Simulation summary

Formula	Symmetry	Case	measured	Method	Remark	Result
W2CTa	R-3m, #166	-	-	GGA-PBEsol	-	density of states within about 0.2 eV of the Fermi energy 0.625 states/eV per atom; ⟨vF⟩ 3.899 10⁵ m/s
Ti5C2N3	R-3m, #166	-	Ti5C2N3 (alloy, Fm-3m): Young's modulus 459 GPa (298 K, sound velocity); TiC0.40N0.60 (rocksalt (B1), Fm-3m): shear modulus 200 GPa (ceramic, 300 K, surface Brillouin scattering)	MACE-MPA-0 (machine-learned potential)	-	GH 189.8 GPa; Hill Young's modulus EH 461.5 GPa; stiffness matrix element C11 507.2 GPa; stiffness matrix element C12 130.4 GPa; stiffness matrix element C13 163.7 GPa; stiffness matrix element C33 505.0 GPa
Sb2SSeTe	R3m	+0.75% biaxial strain in the (0001) plane	-	PBE+D3(BJ)	-	strain along the (0001) plane normal -0.809 %
SnGaIr2	P-6m2, #187	-	-	PET-OMAD-S (machine-learned potential)	-	stiffness matrix element C44 105.0 GPa; Poisson's ratio (Hill) 0.391
MoWO6	P4/mmm, #123	-	-	r²SCAN	doubtful: it includes the strain energy of another functional's geometry	heat of formation -2.12 eV atom⁻¹
Si2GeC	P63mc, #186	+1.5% biaxial strain in the (0001) plane	-	r2SCAN+SOC	doubtful: it includes the strain energy of another functional's geometry	total energy per atom referenced to zero strain 7.351 meV atom⁻¹
Nb2PdS3Se3	Cm, #8	-	-	vdW-DF2	-	calculated VBM–CBM gap 0.00 eV
Zn2Mg2S3Se	Pm, #6	-	-	DFT-LDA	-	average volume per atom 21.0 A^3/atom
SnZrPb2O6	P4mm, #99	-	-	GGA-PBEsol	-	a-axis lattice constant 4.121 Å; c 8.294 Å; ρ 8.493 g cm⁻³; nearest-neighbor distance averaged over all atoms 2.141 Å; distance from lead to the closest atom in its first coordination shell 2.542 Å; longest Pb–X distance (X = first-shell neighbor) 2.580 Å
LaLiCs2F6	Fm-3m, #225	-	-	BLYP	-	frequency of the lowest Γ-point optical mode (negative values denote imaginary frequencies) 53.00 cm^-1
Nb2Ta2AsP3	C2, #5	+1% uniaxial strain along [100]	-	r²SCAN	-	average volume per atom 16.3 A^3/atom
Hf3NiSi4	Pm	+2.25% biaxial strain in the (010) plane	-	GGA-PBE	-	calculated VBM–CBM gap 0.00 eV